1. RbCrI$_3$ in P2$_1$/c: r2SCAN+rVV10 volume 36.8 Å^3/atom; vs measured: RbCrI3 (C2): volume = 37.65 Å³/atom (diffraction)
2. α-alumina: r2SCAN+rVV10 volume 8.5 Å^3/atom; vs measured: volume = 8.47 Å³/atom (diffraction)
3. Pd2ZrF8 in I422, no spin: r2SCAN meta-GGA volume 13.6 Å^3/atom
4. Mn$_3$Os in Cmcm: r2SCAN meta-GGA volume 13.8 Å^3/atom
5. Mn$_2$CuGe in P4/mmm: r2SCAN meta-GGA volume 13.9 Å^3/atom
6. K$_2$NiPdF$_6$ in P4/mmm: r2SCAN+U volume 14.2 Å^3/atom
7. AgAuF4 in Immm: r2SCAN meta-GGA volume 14.0 Å^3/atom; vs measured: AgAuF4 (I4/mcm): volume = 15.12 Å³/atom (diffraction)
8. Ho$_2$OsGe$_2$ in C2/m: r2SCAN meta-GGA volume 20.3 Å^3/atom
9. iron oxyhydroxide in Fdd2: r2SCAN+U volume 8.2 Å^3/atom; vs measured: FeO(OH) (Cmc21): volume = 9.32 Å³/atom (diffraction)
10. Ba$_2$CoGe$_2$O$_7$ in P-42$_1$m: r2SCAN meta-GGA volume 16.3 Å^3/atom; vs measured: volume = 16.32 Å³/atom (300 K, diffraction)
11. PdSe2Br6 in P-1: r2SCAN+rVV10 volume 30.1 Å^3/atom
12. K$_7$As$_3$ in Amm2: HSE06 hybrid DFT volume 36.3 Å^3/atom
13. Li$_2$AgSb in F-43m: HSE06 hybrid DFT volume 18.1 Å^3/atom; vs measured: volume = 17.83 Å³/atom (diffraction)
14. Na2MgI4 in I-4: r2SCAN meta-GGA volume 43.8 Å^3/atom
15. MnPbAs in P4/nmm: r2SCAN meta-GGA volume 23.3 Å^3/atom
16. magnesium indium telluride in I-42m: r2SCAN+rVV10 volume 35.2 Å^3/atom